Hf4AuCu in C2/m, -1% biaxial strain in the (001) plane by PBEsol+SOC -> density of states N(E) averaged over approximately EF ± 0.2 eV 0.509 states/eV per atom
Bi2Sb in C2/m, +2% uniaxial strain along [001], other dimensions held by rev-vdW-DF2 (remark: doubtful) -> density of states N(E) averaged over approximately EF ± 0.2 eV 0.098 states/eV per atom
4H diamond (C) in P63/mmc by Tersoff (force field) -> average volume per atom 5.7 Å³/atom [expt.: C (Fd-3m): volume 5.67 Å³/atom (323 K, diffraction)]
ZnO in F-43m, -1.5% biaxial strain in the (110) plane by LDA (VWN) -> calculated band gap Eg 0.64 eV [expt.: unstrained ZnO (zinc blende, F-43m): band gap 3.27 eV]
rutile-type ZrO₂ by PET-MAD-S 1.6 (machine-learned potential) -> average volume per atom 12.9 Å³/atom [expt.: ZrO2 (P21/c): volume 11.88 Å³/atom (diffraction)]
RuRhAl2 in Pm by DFT-r2SCAN -> density of states N(E) averaged over approximately EF ± 0.4 eV 0.309 states/eV per atom
rhombohedral GaS in R-3m, -3% [1-100] uniaxial strain, lateral dimensions fixed by PET-MAD-S 1.6+D3(BJ) (machine-learned potential) -> strain energy Es 7.639 meV per atom, σ (uniaxial, tension positive) -3.898 GPa
tetragonal LaCeB₈C₄ in I4/mmm by PET-OMat-S (machine-learned potential) -> modulus of rigidity (Hill average) 93.69 GPa, Young's modulus E in the Hill approximation 246.1 GPa, C11 307.9 GPa, C12 227.8 GPa, C13 83.86 GPa, C33 583.4 GPa
NiFe in Pm-3m by DFT-PBEsol -> formation enthalpy 0.10 eV per atom
P₂SeS₂, free-standing 2D crystal by DFT-PBEsol -> EA 3.83 eV
monoclinic RuCo₂NiSi₈ in P2/m, (001) plane strained biaxially by -0.5% by DFT-PBE -> density of states N(E) averaged over approximately EF ± 0.4 eV 0.339 states/eV per atom
W₃S₅Se, free-standing 2D crystal by DFT-PBE (remark: doubtful: it includes the strain energy of another functional's geometry) -> formation enthalpy -0.81 eV per atom